First-principles data

Task: estimate the GGA-PBEsol result for InGa2AlSb4 (I-4, tetragonal) (uniaxial strain ∥ [110]: +1%) (remark: without LO-TO splitting).
Answer: highest zone-center phonon 295 cm⁻¹

Task: estimate the PET-OMat-S (machine-learned potential) result for CdC2N2Se2 (C2/c) (remark: without LO-TO splitting).
Answer: highest zone-center phonon 2087 cm⁻¹

Q: What does rVV10 give for Ge2Y2S5 (P-3m1, trigonal)?
A: The volume is 24 Å³ per atom.

Q: What does r2SCAN+D4 give for Ca3BAsO3 (P6_3/mmc, hexagonal)?
A: The lowest optical phonon at the zone centre (negative if imaginary) is 83.26 cm⁻¹, the mean electronic relative permittivity is 4.741, the long-wavelength refractive index (mean over directions) is 2.177 and the birefringence (extraordinary less ordinary index) is -0.124.

Q: What does rigid-ion Morse (force field) give for Ge3SiO8 (Immm)?
A: The volume is 9 Å³ per atom.

Task: estimate the GGA-PBEsol result for BaSr2W2O9 (R3m, rhombohedral).
Answer: mean electronic relative permittivity 4.921, long-wavelength refractive index (mean over directions) 2.218 and birefringence (extraordinary less ordinary index) -0.131

Task: estimate the GGA-PBEsol result for ZrNbAs (I4/mmm, tetragonal) (+0.8% biaxial strain parallel to (001)).
Answer: volume 18 Å³ per atom

Q: What does GGA-PBEsol give for Mg4STe3 (Cm, monoclinic)?
A: The volume is 30 Å³ per atom.

Q: What does r2SCAN+rVV10 give for SrNiSeO6 (P312)?
A: The electron effective mass is 2.28 electron masses.

Q: What does r²SCAN give for wurtzite aluminium arsenide?
A: The volume is 23 Å³ per atom.
In the lab, AlAs (F-43m) shows a volume of 22.67 Å³/atom (diffraction).

Task: estimate the LDA result for HfPt2Se5Te (Cm, monoclinic).
Answer: calculated smallest direct gap 0.729 eV

Q: What does r²SCAN give for TaTi3C2 (Pm, monoclinic) (constrained to the HfTi3C2 lattice)?
A: The mean distance to the nearest neighbour is 2.129 Å and the mean distance from the Ta site to its 3 nearest neighbours is 2.168 Å.

Q: What does HSE12s give for Y2CuAl3 (Cm, monoclinic)?
A: The calculated band gap is 0.0 eV.

Q: What does HSE give for SrPbP (P4/nmm, tetragonal)?
A: The lowest optical phonon at the zone centre (negative if imaginary) is 41.94 cm⁻¹.

Q: What does r²SCAN give for BaAgInGa2 (Imm2, orthorhombic)?
A: The phonon-limited resistivity at 300 K is 20 μΩ cm.

Task: estimate the CHGNet 0.3.0 (machine-learned potential) result for GeS2 (germanium disulphide) (P3_121, trigonal) (+0.75% biaxial strain parallel to (0001)) (remark: without LO-TO splitting).
Answer: highest zone-center phonon 334 cm⁻¹